Computed values

Q: What does GGA-PBE give for a neutral In vacancy (next to 4 P) in In2Ga2P3As (R3m) (32-atom cell) (remark: doubtful)?
A: The total spin magnetic moment of the cell is 0.190 μ_B and the highest spin magnetic moment among all atomic sites is 0.040 μ_B.

Task: estimate the r²SCAN result for HfZr2TiO8 (I-4).
Answer: computed widest band gap in the vicinity of the Fermi level 3.820 eV and computed energy gap between occupied and unoccupied states 3.820 eV

Q: What does DFT-LDA give for a (10-10) slab of wurtzite aluminum arsenide (thickness t = 13.8 Å)?
A: The electron affinity χ is 4.12 eV.
Measurements on AlAs (zincblende, F-43m) find an electron affinity of 3.5 eV (298 K).

Task: estimate the HSE result for a (11-20) slab of Pb3S2Se (P-3m1) (thickness t = 8.4 Å).
Answer: ionization energy 5.02 eV

Task: estimate the HSEsol result for a 2D sheet of ordered Sn0.75Ge0.25Se2 (P-3m1) (2 layers thick).
Answer: computed smallest valence-to-conduction band gap at the same k-point 0.980 eV

Task: estimate the GGA-PBEsol result for a (11-20) slab of PbSi7 (R3m) (thickness t = 3.9 Å).
Answer: density of electronic states g(E) within roughly 0.2 eV on either side of the Fermi level 0.332 states/eV per atom

Q: What does GGA-PBE give for a substitutional Sc impurity at the Zr site in ordered Hf0.6Zr0.4N (C2/m) (site fraction 1/6) (remark: doubtful)?
A: The substitution energy E_sub is -0.64 eV.

Q: What does MACE-MPA-0 (machine-learned potential) give for RuFe2Ni (P4/mmm) (remark: without LO-TO splitting)?
A: The ω_max(Γ) is 208 cm^-1.

Task: estimate the PW91 result for the (11-20) surface of MnPdTe2 (P-3m1) (4.1 Å film).
Answer: density of electronic states g(E) within roughly 0.2 eV on either side of the Fermi level 0.655 states/eV per atom, spin polarization around the Fermi energy 64.61 % and highest spin magnetic moment among all atomic sites 3.770 μ_B

Task: estimate the rev-vdW-DF2 result for ordered GeS0.5Se0.5 (Pmc21).
Answer: a 3.786 Å, cell parameter along the b axis 4.352 Å, c-axis lattice parameter 10.78 Å, D_calc 4.794 g/cc, mean NN distance 2.487 Å and average spacing between neighboring layers 5.388 Å

Q: What does r²SCAN give for a (101) slab of LaCo2Ge2 (I4/mmm) (thickness t = 11.4 Å) (remark: doubtful: it includes the strain energy of another functional's geometry)?
A: The specific surface energy is 1.50 J m-2.

Q: What does PBE+D3(BJ) give for a substitutional Al impurity at the Hg site in Na2HgSn (F-43m) (site fraction 1/8)?
A: The density of electronic states g(E) within roughly 0.4 eV on either side of the Fermi level is 0.234 states/eV per atom.

Task: estimate the SevenNet-0 (machine-learned potential) result for the (001) surface of RuFe2 (Fmmm) (12.4 Å film).
Answer: specific surface energy 1.99 J m-2

Q: What does HSE06@PBE give for a (001) slab of zinc selenate (P2/c) (thickness t = 9.6 Å) (remark: doubtful: the cells may differ in a second way, such as a distortion that only some of them made, so their differences needn't come from the stated change)?
A: The computed band gap E_g is 4.72 eV.

Q: What does r²SCAN give for a substitutional O impurity at the N site (next to 3 Hf and 3 Zr) in ordered Hf0.25Zr0.75N (P-6m2) (site fraction 1/16)?
A: The density of electronic states g(E) within roughly 0.4 eV on either side of the Fermi level is 0.261 states/eV per atom.

Q: What does PBE0 give for a substitutional As impurity at the O site (next to 1 Ti) in Ba2SnTiO6 (Amm2) (site fraction 1/18)?
A: The computed widest band gap in the vicinity of the Fermi level is 0.941 eV, the computed energy gap between occupied and unoccupied states is 0.669 eV, the total spin magnetic moment of the cell is 1 μ_B and the highest spin magnetic moment among all atomic sites is 0.356 μ_B.

Q: What does GGA-PBEsol give for N substituting for O (next to 2 Ge and 1 Sn) in GeSnO4 (Cmmm) (1 in 16)?
A: The total spin magnetic moment of the cell is 1 μ_B.

Q: What does PBE+D3(BJ) give for K2AgBi (Cmcm)?
A: The ΔE_f is -0.32 eV/atom.

Q: What does GGA-PBE give for a substitutional P impurity at the O site in sodium niobium oxide (R3c) (site fraction 1/18) (remark: doubtful: the moment doesn't fit the electron count, so bands are partly filled on this k-mesh)?
A: The total spin magnetic moment of the cell is 0.680 μ_B and the highest spin magnetic moment among all atomic sites is 0.274 μ_B.

Q: What does MACE-MPA-0+D3(BJ) (machine-learned potential) give for ordered W0.5Mo0.5Se2 (P-6m2)?
A: The incompressibility is 61 GPa.

Task: estimate the GGA-PBEsol result for a (0001) slab of D019 Ti3Sn (thickness t = 9.4 Å).
Answer: density of electronic states g(E) within roughly 0.2 eV on either side of the Fermi level 1.481 states/eV per atom

Q: What does GGA-PBE give for a neutral Ga self-interstitial in ordered Ga0.25Al0.75N (P3m1) (32 atoms per supercell)?
A: The computed widest band gap in the vicinity of the Fermi level is 1.295 eV and the computed energy gap between occupied and unoccupied states is 0.000 eV.
As measured, Ga0.25Al0.75N (alloy, P63mc) has a band gap of 5.2 eV (film, doped, 295 K, photoluminescence).

Q: What does GGA-PBE give for PtNi2 (Immm)?
A: The density of electronic states g(E) within roughly 0.2 eV on either side of the Fermi level is 1.523 states/eV per atom, the Fermi velocity averaged over the Fermi surface is 2.612 10⁵ m/s, the spin polarization around the Fermi energy is -72.25 % and the highest spin magnetic moment among all atomic sites is 0.708 μ_B.

Task: estimate the GGA-PBE result for a (010) slab of silicon dioxide (Cc) (thickness t = 13.2 Å).
Answer: ionization energy 6.57 eV
As measured, SiO2 (amorphous) has an ionisation energy of 9.4 eV.

Q: What does r²SCAN give for a (100) slab of YRu2Si2 (I4/mmm) (thickness t = 8.3 Å)?
A: The density of electronic states g(E) within roughly 0.2 eV on either side of the Fermi level is 0.676 states/eV per atom.

Task: estimate the GGA-PBE result for ordered Ta0.5Nb0.5Ru (P4/mmm).
Answer: lowest zone-centre optic mode frequency (negative when imaginary) 104.7 cm^-1

Task: estimate the PBE+D3(BJ) result for a sheet of WReS4 (Cm) (1 layer).
Answer: mean NN distance 2.393 Å, distance between the outermost atomic planes 3.307 Å, a 3.111 Å and cell parameter along the b axis 5.488 Å

Task: estimate the GGA-PBEsol result for a substitutional N impurity at the O site in SrBi2O6 (P-31m) (site fraction 1/18).
Answer: a 5.602 Å, c-axis lattice parameter 5.347 Å, avg. dopant–NN distance (2 neighbors) 2.203 Å and relative change in mean atomic volume 0.742 %

Task: estimate the GGA-PBE result for a (100) slab of monoclinic InGaO3 (C2/m) (thickness t = 19.4 Å).
Answer: electron affinity χ 5.04 eV

Q: What does PBE+D3(BJ) give for a substitutional Sb impurity at the S site in demicheleite-(Cl) (bismuth sulfide chloride) (site fraction 1/8)?
A: The substitution energy E_sub is 2.32 eV.

Q: What does GGA-PBE give for a neutral Nb-on-Al antisite defect (next to 8 Al, 3 Nb and 1 Ta) in ordered Ta0.5Nb0.5Al3 (C2/m) (24 atoms per supercell)?
A: The density of electronic states g(E) within roughly 0.4 eV on either side of the Fermi level is 0.324 states/eV per atom.

Q: What does DFT-LDA give for stannic oxide (P3221)?
A: The ΔE_f is -1.60 eV/atom.
As measured, SnO2 (tetragonal, P42/mnm) has a formation enthalpy of -580.7 kJ/mol (298 K).